{"formula": "Sr2TiGeO6", "sg": "P4/mmm, tetragonal", "xc": "r2SCAN", "atomic volume [Å³ per atom]": 11.4}
{"formula": "In4Al2S9", "sg": "P21, monoclinic", "case": "(001) slab", "xc": "r2SCAN+rVV10", "electron affinity χ from a semilocal functional [eV]": 4.22, "IE (semilocal DFT) [eV]": 6.81}
{"formula": "Sc6Zr21C26", "sg": "Fm-3m, cubic", "xc": "r2SCAN", "formation energy [eV atom⁻¹]": -0.90}
{"formula": "Cu2Te3I2", "sg": "R-3m", "xc": "r2SCAN+rVV10", "bulk modulus B0 [GPa]": 30}
{"formula": "CuNi16IrO18", "sg": "P312, trigonal", "xc": "r2SCAN+U", "bulk modulus B0 [GPa]": 209}
{"formula": "NiZn2", "sg": "P-3, trigonal", "xc": "r2SCAN", "mass density [g/cc]": 8.53, "ΔE vs. competing phases [meV/atom]": 70, "E_coh per atom [eV atom⁻¹]": 2.68, "Fermi-level density of states [per eV per atom]": 0.35}
{"formula": "Y4Rh3Pt9", "sg": "Pm-3m, cubic", "case": "B at an interstitial site", "xc": "r2SCAN", "binding energy of an extra boron atom to the host lattice [eV]": 3.18, "change in cell volume induced by one extra boron atom [Å3]": 5.2, "change in total magnetic moment of the cell on adding one B atom [Bohr magnetons]": 3.68}
{"formula": "GaO", "sg": "Pbca, orthorhombic", "xc": "r2SCAN for the defects, against the other code's G0W0 band edges", "p-type doping limit above the G0W0 VBM [eV]": 0.58, "n-type pinning energy below the G0W0 conduction band minimum [eV]": -0.55}
{"formula": "Ba2HfTiO6", "sg": "Fm-3m, cubic", "xc": "r2SCAN", "magnetization M [Bohr magnetons per atom]": 0.00}
{"formula": "KY4Th3As6Te2", "sg": "P2/m, monoclinic", "xc": "r2SCAN", "G [GPa]": 40, "Young's modulus [GPa]": 100}
{"formula": "Cs2Rb2NaSnWO3F9", "sg": "R3m", "xc": "r2SCAN", "G [GPa]": 15, "Young's modulus [GPa]": 37}
{"formula": "CaBe2P2", "sg": "P-3m1, trigonal", "xc": "r2SCAN+rVV10", "theoretical Eg [eV]": 0.97}
{"formula": "Mg5Te4Se", "sg": "R3m", "xc": "HSE06+D3", "atomic volume [Å³ per atom]": 23.6}
{"formula": "Pb4MgSe5", "sg": "C2/m, monoclinic", "xc": "r2SCAN+rVV10", "mass density [g/cc]": 7.60, "ΔE vs. competing phases [meV/atom]": 29, "E_coh per atom [eV atom⁻¹]": 3.57}
{"formula": "Ti5CuAl4", "sg": "P4/m, tetragonal", "case": "(211) slab", "xc": "r2SCAN", "work function φ [eV]": 4.29}
{"formula": "KCa4Hg2TlC16", "sg": "C2/m, monoclinic", "xc": "r2SCAN+rVV10", "atomic volume [Å³ per atom]": 15.9}
{"formula": "La2NiBi", "sg": "Pnma, orthorhombic", "xc": "PBEsol", "formation energy [eV atom⁻¹]": -0.69}
{"formula": "Rb5SnO3", "sg": "C2/m, monoclinic", "xc": "r2SCAN+rVV10", "atomic volume [Å³ per atom]": 30.8}
{"formula": "Mg7Pt23Au4", "sg": "Cmmm, orthorhombic", "case": "face: (0 1 0)", "xc": "r2SCAN", "surface energy of the most stable (010) termination [J/m²]": 1.02}
{"formula": "Tl3Sc(AsO4)4", "sg": "C2/m", "xc": "HSE06", "theoretical Eg [eV]": 2.78}
{"formula": "Li2AgI3", "sg": "Cmc21, orthorhombic", "xc": "r2SCAN+rVV10", "mass density [g/cc]": 4.25, "ΔE vs. competing phases [meV/atom]": 9, "E_coh per atom [eV atom⁻¹]": 2.79}
{"formula": "Y3NiPd", "sg": "C2/m, monoclinic", "xc": "r2SCAN", "mass density [g/cc]": 6.06, "ΔE vs. competing phases [meV/atom]": 0, "E_coh per atom [eV atom⁻¹]": 4.75, "Fermi-level density of states [per eV per atom]": 0.72}
{"formula": "Co2BeAl", "sg": "Fm-3m, cubic", "case": "(100) slab, non-spin-polarized", "xc": "r2SCAN", "E_surf [J/m²]": 3.01}
{"formula": "antiperovskite Fe3RhN", "sg": "Pm-3m, cubic", "xc": "r2SCAN", "max. atomic moment [Bohr magnetons]": 2.74, "volume magnetization μ0M [T]": 1.98, "spin polarization ratio at the Fermi energy (absolute value) [%]": 78, "magnetic energy difference ΔE = E_other − EFM (lowest-energy other order) [meV per magnetic atom]": 116, "measured": "net moment = 1.66 μB/atom (from the saturation magnetisation)"}